{"compound": "K₃NiO₂", "space_group": "P4₂/mnm", "observed": "K3NiO2 (P41212): volume = 21.34 Å³/atom (diffraction)", "method": "r2SCAN", "volume [Å^3/atom]": 21.0}
{"compound": "CaAuIn", "space_group": "Pnma", "system": "(100) surface, t_film = 3.6 Å", "method": "WC", "remark": "doubtful: it includes the strain energy of another functional's geometry", "surface energy per unit area [J/m2]": 0.99}
{"compound": "ordered CuBS₀.₅Se₁.₅", "space_group": "C2", "system": "phosphorus on the sulfur site, site fraction 1/4", "method": "DD-RSH-CAM", "computed largest E_g near the Fermi energy [eV]": 1.517, "net μ_spin per cell [μB]": 1, "highest spin moment of any atom [μB]": 0.167}
{"compound": "Ca₃AuIn₃Ge₂", "space_group": "P31m", "system": "neutral gold on the indium site, 27 atoms per supercell", "method": "r2SCAN", "average displacement of first-nearest-neighbor atoms away from the defect site [Å]": -0.037, "largest displacement magnitude among host-lattice atoms [Å]": 0.128}
{"compound": "Mg7Sn", "space_group": "I4/mmm", "system": "Bi substituting for Sn, 1 in 9", "method": "TPSS", "density of states within about 0.4 eV of the Fermi energy [states/eV per atom]": 0.395}
{"compound": "ordered CoSbTe₀.₂₅S₀.₇₅", "space_group": "P1", "method": "r2SCAN", "mean bond length at the Te site for 4-fold coordination [Å]": 2.516}
{"compound": "NaLiZnSe₂", "space_group": "C2/m", "system": "(110) surface, t_film = 11.4 Å", "method": "r2SCAN", "electron affinity [eV]": 2.84}
{"compound": "Sc₂Te₃", "space_group": "Fddd", "system": "(100) surface, t_film = 6.1 Å", "method": "r2SCAN", "E_vac − E_VBM [eV]": 4.94}
{"compound": "TiMo4", "space_group": "R-3m", "method": "PET-OMAD-S (machine-learned potential)", "volume [Å^3/atom]": 15.3}
{"compound": "Ti₃VTe₈", "space_group": "R3̄m", "system": "freestanding sheet, 1L nanosheet", "method": "rVV10", "density of states within about 0.2 eV of the Fermi energy [states/eV per atom]": 0.640, "spin polarization near the Fermi level [%]": 40.41, "highest spin moment of any atom [μB]": 1.434}
{"compound": "Zr4CoNi", "space_group": "I422", "system": "(100) surface, 12.7 Å film", "method": "LDA", "density of states within about 0.2 eV of the Fermi energy [states/eV per atom]": 1.286}
{"compound": "ordered ZrPtSn₀.₂₅Ge₀.₂₅Si₀.₅", "space_group": "Pm", "method": "PBEsol", "hole conductivity effective mass (directional harmonic mean) [m₀]": 0.491, "G_Hill [GPa]": 66.95, "Young's modulus (Voigt–Reuss–Hill average) [GPa]": 176.2, "highest Gamma-point phonon wavenumber of the calculated cell [cm⁻¹]": 300.2, "formation energy referenced to the R3m phases of Zr₂Pt₂GeSi and Zr₂Pt₂SnSi [meV per atom]": 5.120, "Poisson's ratio ν_H in the Hill approximation": 0.316}
{"compound": "MgAg2SiSSe3", "space_group": "Cm", "method": "N12-SX", "electron band mass [m₀]": 0.20}
{"compound": "Co₃PdNi₂", "space_group": "P3m1", "system": "(112̄0) surface, t_film = 5.1 Å", "method": "SOGGA", "remark": "doubtful: it includes the strain energy of another functional's geometry", "surface energy per unit area [J/m2]": 2.55}
{"compound": "kieserite-type H₂MnSeO₅", "system": "neutral manganese on the selenium site, 36 atoms per supercell", "method": "PBEsol", "remark": "not the ground state", "net μ_spin per cell [μB]": 21, "highest spin moment of any atom [μB]": 4.017}
{"compound": "YTiSi₂O₇", "space_group": "C2", "method": "r2SCAN", "enthalpy of formation [eV/atom]": -3.28}
{"compound": "CuAl₂AsSe₂", "space_group": "I4̄m2", "system": "(100) surface, t_film = 7.9 Å", "method": "r2SCAN", "surface energy per unit area [J/m2]": 0.64}
{"compound": "PrPd3S4", "space_group": "Pm-3n", "observed": "a = 6.699 Å (NaPt3O4 type, powder diffraction)", "method": "PBEsol", "unit-cell edge length a [Å]": 6.620}
{"compound": "In5GaTeSe5", "space_group": "P3m1", "system": "neutral In vacancy (site 1 of 5), 36-atom cell", "method": "r²SCAN+D3(BJ)", "average displacement of first-nearest-neighbor atoms away from the defect site [Å]": -0.731, "largest displacement magnitude among host-lattice atoms [Å]": 2.188}
{"compound": "NpFe₂Si₂", "space_group": "I4/mmm", "method": "LDA", "volume [Å^3/atom]": 13.8}
{"compound": "wolframite-type GaTaO₄", "system": "nickel on the gallium site, x_Ni = 25%", "method": "r2SCAN", "net μ_spin per cell [μB]": 3, "highest spin moment of any atom [μB]": 2.017}
{"compound": "PrPd2Si2", "space_group": "I4/mmm", "method": "GAM", "remark": "not the ground state", "net magnetization [μB/atom]": 0.50}
{"compound": "VO2", "space_group": "P-1", "system": "(100) surface, 13.8 Å film", "method": "HSEsol", "remark": "doubtful: this k-mesh is coarse for a metal", "E_vac − E_VBM [eV]": 5.33}
{"compound": "AlSnS₂", "space_group": "R3̄m", "method": "HISS", "computed band gap E_g [eV]": 0.00}
{"compound": "TiSiO4", "space_group": "P-421m", "method": "r²SCAN+D3(BJ)-ATM", "electron band mass [m₀]": 2.28}
{"compound": "Ga4P3Sb", "space_group": "I-42m", "system": "(100) surface, 11.2 Å film", "method": "r2SCAN", "E_vac − E_VBM [eV]": 4.81}
{"compound": "BiGaO₃", "space_group": "Pnma", "system": "(100) surface, t_film = 8.4 Å", "method": "r²SCAN+D3(BJ)", "E_vac − E_VBM [eV]": 5.79}
{"compound": "Sr₄Ti₄O₁₁", "space_group": "Pmm2", "method": "PBEsol+DMFT", "largest paramagnetic-state d-shell local moment at long times [μB]": 0.200, "largest instantaneous d-shell moment m_inst [μB]": 1.275, "quasiparticle mass enhancement": 1.239}
{"compound": "Rh₅Cu", "space_group": "P4/mmm", "system": "(110) surface, t_film = 5.7 Å", "method": "r2SCAN", "work function φ [eV]": 4.91}
{"compound": "Y₂Sc₂CSb₂", "space_group": "I4/mmm", "system": "bismuth on the antimony site, site fraction 1/10", "method": "HSE06", "energy of substitution [eV]": 0.62}
{"compound": "Ru2Te3", "space_group": "R-3", "method": "r2SCAN", "density of states within about 0.4 eV of the Fermi energy [states/eV per atom]": 0.703, "C11 [GPa]": 110.3, "C12 [GPa]": 81.45, "C13 [GPa]": 42.84, "C33 [GPa]": 109.0, "C44 [GPa]": 16.43}
{"compound": "Ta3Au", "space_group": "P4/mmm", "system": "neutral Au vacancy, 32-atom cell", "method": "PBEsol", "density of states within about 0.4 eV of the Fermi energy [states/eV per atom]": 0.879}